Simulation summary

Within r²SCAN, SrW5Si3 (space group Cmmm, #65) is found to have an average volume per atom of 19 A^3/atom.

Within r²SCAN, BaSrIn4 (space group Imm2) is found to have an average volume per atom of 31 A^3/atom.

Within r²SCAN+rVV10, Cs4HgP2 (space group R-3m) is found to have an average volume per atom of 44 A^3/atom.

MgC2 (space group P42/mnm, #136) was studied in r²SCAN, where its average volume per atom equals 13 A^3/atom.

Within r²SCAN, Ta3N4 (space group Cmmm, #65) is found to have an average volume per atom of 11 A^3/atom.

orthorhombic PtGe was studied in GGA-PBEsol, where its average volume per atom equals 16 A^3/atom. Experiment gives it a volume of 16.14 Å³/atom (diffraction).

Sr2AlSbO5 (space group Pna21, #33) was studied in r²SCAN, where its average volume per atom equals 16 A^3/atom.

AgPdNbO4 (space group Ama2) was studied in r²SCAN, where its average volume per atom equals 13 A^3/atom.

Within r²SCAN, V2CrMn4Ga (space group I4/mmm, #139) is found to have an average volume per atom of 14 A^3/atom.

Mo4Ir5Ge (space group P21, #4) was studied in r²SCAN, where its average volume per atom equals 15 A^3/atom.

Within r²SCAN, La3Sc7Ge8 (space group P-1) (no spin) is found to have an average volume per atom of 22 A^3/atom.

NiZrSe5 (space group Cmcm, #63) was studied in r²SCAN+rVV10, where its average volume per atom equals 22 A^3/atom.

Within r²SCAN, SrCa4Si2 (space group P21/m, #11) is found to have an average volume per atom of 31 A^3/atom.

FeInZr2AsO5 (space group P21/c, #14) was studied in r²SCAN, where its average volume per atom equals 14 A^3/atom.

Nb2VO7 (space group C2, #5) was studied in r²SCAN+U+rVV10, where its average volume per atom equals 13 A^3/atom.

V5MoO12 (space group I41md, #109) was studied in r²SCAN+U, where its average volume per atom equals 10 A^3/atom.